Computed values

According to RS-DDH, a neutral O vacancy (next to 4 In) in AlIn3O6 in P-6m2, hexagonal (30-atom simulation cell) has a calculated widest gap near the Fermi level of 3.228 eV and a calculated gap between filled and empty levels of 3.228 eV.
At the DD-r2SCANH level, a neutral Cs-on-K antisite in CsKMg2Sb2 in P4mm (24-atom cell) shows a calculated widest gap near the Fermi level of 1.889 eV and a calculated gap between filled and empty levels of 1.889 eV.
At the DFT-HSE06 level, Pb substituting for Ga in InGa2AlAs4 in I-42m (1 in 10) shows a calculated widest gap near the Fermi level of 0.861 eV and a calculated gap between filled and empty levels of 0.000 eV.
According to DFT-r2SCAN, a substitutional Pb impurity at the Cu site in CdCu2SeSnTe3 in Cm, monoclinic (1 of 8 replaced) has a calculated widest gap near the Fermi level of 0.248 eV and a calculated gap between filled and empty levels of 0.000 eV.
As measured, undoped Sr2SnO4 (Cmce) has an optical gap of 4.6 eV (roughly, at an unstated temperature, by optical absorption). At the DFT-HSE06 level, a substitutional Y impurity at the Sr site in strontium orthostannate (Sr2SnO4) in P42/ncm, tetragonal (1 of 8 replaced) shows a calculated widest gap near the Fermi level of 3.755 eV and a calculated gap between filled and empty levels of 0.000 eV.
At the r2SCAN0 level, Cd2SSe in Pmmn, orthorhombic shows a calculated widest gap near the Fermi level of 1.607 eV and a calculated gap between filled and empty levels of 1.607 eV.
According to DFT-HSE06, a sheet of InCrS3 has a calculated widest gap near the Fermi level of 2.229 eV, a calculated gap between filled and empty levels of 2.229 eV and a largest spin moment on one atom of 3.021 μB.
At the DFT-HSE06 level, Zr6CI12 in R-3 shows a calculated widest gap near the Fermi level of 1.202 eV and a calculated gap between filled and empty levels of 0.667 eV.
Experimentally, undoped AgInO2 (α, delafossite, R-3m) has a band gap of 1.92 eV. According to B3PW91, a substitutional Ga impurity at the In site in 3R-silver indium oxide (1 of 7 replaced) has a calculated widest gap near the Fermi level of 1.989 eV and a calculated gap between filled and empty levels of 1.989 eV.
According to DFT (LDA), a neutral Ti vacancy (site 2 of 2) in C3Si2Ti in Cm, monoclinic (48-atom simulation cell) has a calculated widest gap near the Fermi level of 0.590 eV and a calculated gap between filled and empty levels of 0.590 eV.
According to DFT-r2SCAN, MgPb2S4Sn in P-1, triclinic has a calculated widest gap near the Fermi level of 0.626 eV and a calculated gap between filled and empty levels of 0.626 eV.
According to HISS, a substitutional Co impurity at the Cr site in a sheet of CrPS3Te (1 of 6 replaced) has a calculated widest gap near the Fermi level of 2.373 eV, a calculated gap between filled and empty levels of 2.373 eV, a net spin moment of the cell of 15 μB and a largest spin moment on one atom of 3.062 μB.